First-principles data

crystal, symmetry, system, observed, theory, remark, mean atomic volume [Å3/atom]
Co1 Ru4 Zr5, P4/mmm, P = 9 GPa, -, PET-MAD-S 1.6 (machine-learned potential), -, 16.2
ordered Sn0.6Ge0.1Si0.3, R3m, (0001) plane strained biaxially by +1.5%, -, r2SCAN, -, 29.8
Hg2 P4 Sr3, C2/m, -, -, vdW-DF3-opt2, -, 24.4
La2 Ni1 Pd1 Pt8, P6/mmm, (10-10) plane strained biaxially by -2%, -, r2SCAN, -, 17.8
Hf3 N4 Sc2, P-3m1, -, -, r2SCAN, -, 12.8
C5H10N2O6, P21, P = 6 GPa, "C5H10N2O6 (P21) at ambient pressure: volume = 9.01 Å³/atom (80 K, diffraction)", HSE06+D3(BJ), -, 7.3
Pd1 Ta7, Pm-3, -, -, M06-SX, -, 18.0
ordered PbSi0.6Ge0.4, Cm, -, -, HSE06, -, 30.2
Ca2AgHgAs2, P-6m2, -, -, MACE-MPA-0 (machine-learned potential), -, 24.0
Be1 Se2 Zn1, Cm, -, -, PBEsol, doubtful: it relaxed to a cell whose proportions differ from the given one's by over 8%, 19.6
Al3 Ga1 Mg2 O8, R3m, (10-10) plane strained biaxially by +2.4%, -, PBEsol, -, 9.9
half-Heusler ZrPdPb, -, -, -, MACE-MPA-0 (machine-learned potential), -, 22.7
Hf4AuGeC2, P-6m2, +3% biaxial strain in the (0001) plane, -, HSE06, -, 16.8
Co6 Ge6 Hf1, P6/mmm, (10-10) plane strained biaxially by +1.6%, -, PBEsol, -, 13.0
Ag2 Ga1 In1 Pt4, P4/mmm, -, -, BEEF-vdW, -, 16.9
C5H5FBrN, P21/m, -, -, r2SCAN+D4, -, 12.2